Simulation summary

## B2 AlCo [Pm-3m]
GGA-PBEsol results
density: 6.345 g/cm³
mean distance to the nearest neighbour: 2.444 Å
lattice constant a: 2.823 Å
mean distance from the Al site to its 8 nearest neighbours: 2.444 Å
observed: density 6.14 g/cm³ (B2, from lattice parameters), a = 2.855 Å (CsCl type)

## cubic intermetallic Na2CdPb [F-43m, no. 216]
PBE+SOC results
volume: 27 Å³/atom
observed: volume 25.22 Å³/atom (diffraction)

## tetragonal cesium silver scandium chloride (Cs2AgScCl6) [P4/mmm, no. 123]
HSE results
remark: doubtful: the gap is so narrow that the bands may be crossed or inverted
calculated band gap: 0.1 eV

## hexagonal hafnium molybdenum nitride (HfMoN2) [P-6m2, no. 187]
revPBE results
remark: doubtful: it includes the strain energy of another functional's geometry
formation energy: -0.8 eV/atom